First-principles data

HgP2 [Pna21], -0.75% uniaxial strain along [001] | optB88-vdW | mean atomic volume 23.3 Å^3/atom
NaMg2InS4 [I-42m] | PBEsol+SOC (remark: doubtful: it includes the strain energy of another functional's geometry) | formation energy -1.12 eV atom⁻¹
ordered CoPSe0.5S0.5 [P2_1] | HSE06 | mean atomic volume 13.7 Å^3/atom
Y2PdGe [Amm2] | r2SCAN | electron-phonon resistivity at 300 K 41.6 μΩ cm
Cr2Mn3Al [P4/mmm], pressurized to 5 GPa | r2SCAN | mean atomic volume 11.0 Å^3/atom
ordered PbS0.25Se0.5Te0.25 [R3m], pressurized to 2 GPa | GFN1-xTB (tight binding) | mean atomic volume 25.7 Å^3/atom
ZnAl2SnO6 [P-3m1], +2.4% (0001) biaxial strain, out-of-plane dimension fixed | rev-vdW-DF2 | strain-induced change in total energy 14.58 meV/atom | mean in-plane normal stress in the tension-positive convention 8.505 GPa
ScLa2 [C2/c] | PBEsol | mean atomic volume 30.8 Å^3/atom
TiVGe2Si2 [F222] | HSE06 | N(E) within ~0.2 eV of E_F 0.236 states/eV per atom
Sn3PtS6Se2 [P3m1], uniaxial [11-20] strain of +2.4% | r2SCAN+D3(BJ) | unit cell dimension a 3.675 Å | lattice constant c 23.31 Å | ρ 5.411 g/cm3 | average nearest-neighbor distance 2.537 Å | minimum first-shell distance around Sn 2.553 Å | longest Sn bond length in the first coordination shell 2.681 Å
coesite (silica) [C2/c], (100) in-plane biaxial strain of +1.2% | r2SCAN | lowest q = 0 optical phonon frequency ν_opt (minus sign if imaginary) 79.52 cm⁻¹ | orientationally averaged electronic relative permittivity ε_r,∞ 2.522 | polarization-averaged long-wavelength refractive index 1.588; vs expt.: unstrained SiO2 (coesite, C2/c): refractive index 1.59 (at 589 nm, mean index); unstrained SiO2 (α-quartz, P3121): electronic permittivity 2.4
Nb2AuC [R-3m], (10-10) in-plane biaxial strain of +0.5% | r2SCAN (remark: without LO-TO splitting) | maximum zone-center phonon frequency (no LO-TO splitting) 640 cm⁻¹
chalcostibite copper antimony disulfide [Pnma], (100) in-plane biaxial strain of -2.4% | HSE06 | calculated minimum direct energy gap 1.821 eV; vs expt.: unstrained CuSbS2 (Pnma): smallest direct gap 1.6 eV (300 K, optical absorption)
KCuGaBO4 [I-4] | PBEsol | calculated minimum direct energy gap 0.859 eV
YScAlN3 [P3m1], ε = +2.4% along [1-100], all other strain components zero | HSE06 | calculated minimum direct energy gap 2.682 eV
SrLaAu2P2 [P-3m1], on the lattice of SrLaPt2P2 | r2SCAN | N(E) within ~0.2 eV of E_F 0.338 states/eV per atom
titanium nitride, (111) in-plane biaxial strain of +2.4% | PBEsol | 300 K lattice-scattering resistivity in the basal plane 17.32 μΩ cm | 300 K lattice-scattering resistivity along c 15.75 μΩ cm | electron-phonon coupling constant λ 0.730 | electronic mean free path at T = 300 K 3.764 nm; vs expt.: unstrained TiN (Fm-3m): resistivity 21.7 μΩ cm (bulk); unstrained TiN (face-centred cubic, Fm-3m): resistivity 25 μΩ cm (298 K)
lutetium monoxide [P6_3/mmc], cell parameters taken from ScO | HSE06 | N(E) within ~0.2 eV of E_F 0.227 states/eV per atom
Sc3PtNi2 [P4/mmm] | PBEsol | calculated energy gap 0.00 eV
ErHBr2 [P6_3/mmc] | HSE06+D3(BJ) | mean atomic volume 20.7 Å^3/atom
Ga4AlN4As [I-4m2] | HSE06 | lowest q = 0 optical phonon frequency ν_opt (minus sign if imaginary) 78.00 cm⁻¹
1T-PdSe2 [P-3m1] | PET-MAD-S 1.6 (machine-learned potential) | mean atomic volume 20.2 Å^3/atom; vs expt.: PdSe2 (Pbca): volume 21.20 Å³/atom (diffraction)
Au3Cu [Pm-3m] | r2SCAN+D3(BJ) (remark: doubtful) | N(E) within ~0.2 eV of E_F 0.318 states/eV per atom
bismuth antimonide [R3m] | MACE-MPA-0 (machine-learned potential) | mean atomic volume 34.8 Å^3/atom